Computed values

orthorhombic AgCu<sub>3</sub>In<sub>2</sub> (No. 38) (under biaxial strain of +1.2% in the (001) plane) was studied in MACE-MPA-0 (machine-learned potential), where its energy relative to the unstrained cell equals 1.135 meV/atom and its mean in-plane stress, positive in tension equals 0.922 GPa. tetragonal GeBi<sub>2</sub>S<sub>2</sub>Te<sub>2</sub> (No. 119) was studied in GGA-PBE, where its density equals 6.716 g/cm³, its mean distance to the nearest neighbour equals 2.858 Å, its lattice constant a equals 6.007 Å, its lattice constant c equals 11.10 Å and its mean distance from the Ge site to its 6 nearest neighbours equals 2.918 Å. rhombohedral ReSSe (No. 160) was studied in r²SCAN (remark: doubtful: it includes the strain energy of another functional's geometry), where its formation energy equals -0.23 eV per atom. hexagonal MoReS<sub>2</sub>Te<sub>2</sub> (No. 187) was studied in PBE+D3(BJ), where its density of states within about 0.2 eV of the Fermi level equals 0.423 states/eV per atom. Ti2Pt2GeSi (R3m) (+1% biaxial strain in the (11-20) plane) was studied in GGA-PBEsol, where its volume equals 17.1 Å³ per atom. rhombohedral CaZnO<sub>2</sub> (No. 166) was studied in MACE-MPA-0 (machine-learned potential), where its shear modulus (Hill average) equals 33.68 GPa, its Young's modulus (Hill average) equals 93.21 GPa, its energy relative to the I41/amd structure equals 13.79 meV/atom, its Poisson's ratio (Hill average) equals 0.384, its longitudinal speed of sound in a polycrystal equals 6.138 km/s and its transverse speed of sound in a polycrystal equals 2.665 km/s. Within GGA-PBE, trigonal cesium antimony bromide (ε_[1-100] = -1%, uniaxial) is found to have a volume of 40.7 Å³ per atom. Experimentally, unstrained Cs3Sb2Br9 (P-3m1) has a volume of 37.80 Å³/atom (diffraction). Within GGA-PBEsol, orthorhombic InGa<sub>2</sub>N<sub>3</sub> (No. 36) (ε_[100] = -1%, uniaxial) is found to have a calculated band gap of 0.79 eV. MoSeS (C2/m) (-1% biaxial strain in the (100) plane) was studied in GFN1-xTB (tight binding) (remark: doubtful: it relaxed to a cell whose proportions differ from the given one's by over 8%), where its volume equals 18.7 Å³ per atom. Within PET-OMAD-S (machine-learned potential), trigonal Ge<sub>3</sub>C (No. 156) (remark: without LO-TO splitting) is found to have a highest zone-center phonon frequency of 649 cm⁻¹. ReWMo2O12 (Imm2) was studied in PET-MAD-S 1.6 (machine-learned potential), where its volume equals 13.9 Å³ per atom. Ti4GeSi7 (C2) (+1% uniaxial strain along [001]) was studied in PET-OMat-S (machine-learned potential), where its volume equals 14.5 Å³ per atom. rhombohedral Li<sub>2</sub>SnTeO<sub>6</sub> (No. 146) was studied in LDA, where its hole mass (harmonic mean over directions) equals 2.380 m_e. tetragonal Hf<sub>2</sub>SnSiO<sub>8</sub> (No. 119) (ε<sub>biax</sub> = +2% in the (100) plane, all other strains zero) was studied in GGA-PBE, where its mean in-plane stress, positive in tension equals 7.586 GPa. trigonal TiSn<sub>3</sub>S<sub>7</sub>Se (No. 156) was studied in rev-vdW-DF2, where its lattice constant a equals 3.643 Å, its lattice constant c equals 23.58 Å, its density equals 4.333 g/cm³, its mean distance to the nearest neighbour equals 2.566 Å, its shortest distance from Ti to its first shell of neighbours equals 2.478 Å and its longest distance from Ti to its first shell of neighbours equals 2.484 Å. Within GGA-PBEsol, LiFePO4 (Pnma) (+1% biaxial strain in the (001) plane) is found to have a volume of 10.3 Å³ per atom. In the lab, unstrained LiFePO4 (Pnma) shows a volume of 10.39 Å³/atom (293 K, diffraction). tetragonal CoAgAl<sub>2</sub> (No. 123) was studied in PET-OMat-S (machine-learned potential) (remark: without LO-TO splitting), where its highest zone-center phonon frequency equals 351 cm⁻¹. Within r²SCAN, orthorhombic ZrTi<sub>2</sub>N<sub>3</sub> (No. 71) is found to have a density of states within about 0.2 eV of the Fermi level of 0.413 states/eV per atom. tetrataenite (NiFe) (ε_[100] = +0.5%, uniaxial) was studied in LDA, where its net magnetic moment equals 1.49 μB per atom. In experiments on unstrained Fe0.5Ni0.5 (alloy, Fm-3m), the saturation moment per atom is 1.69 μB (experimental value quoted from Swartzendruber et al.). Within GGA-PBE, Mn4Co11Si5 (R-3m) is found to have a formation energy of -0.41 eV per atom. trigonal Re<sub>4</sub>S<sub>2</sub>Se<sub>3</sub>Te<sub>3</sub> (No. 156) was studied in r2SCAN+rVV10, where its density equals 9.303 g/cm³, its mean distance to the nearest neighbour equals 2.516 Å, its lattice constant a equals 3.339 Å, its lattice constant c equals 26.42 Å and its mean distance from the Re site to its first shell of neighbours equals 2.530 Å. A freestanding sheet of Bi<sub>5</sub>SbTe<sub>9</sub> (biaxial strain ε<sub>∥</sub> = -1%) was studied in GGA-PBEsol, where its electron affinity equals 4.27 eV. Within GGA-PBEsol, RuIr (R-3m) is found to have a lattice constant a of 2.687 Å, a lattice constant c of 26.33 Å, a density of 17.75 g/cm³ and a mean distance to the nearest neighbour of 2.662 Å. orthorhombic MnCoNi<sub>2</sub> (No. 47) (uniaxial ε_[100] = -3%, ε<sub>⊥</sub> = 0) was studied in GGA-PBEsol, where its calculated band gap equals 0.00 eV.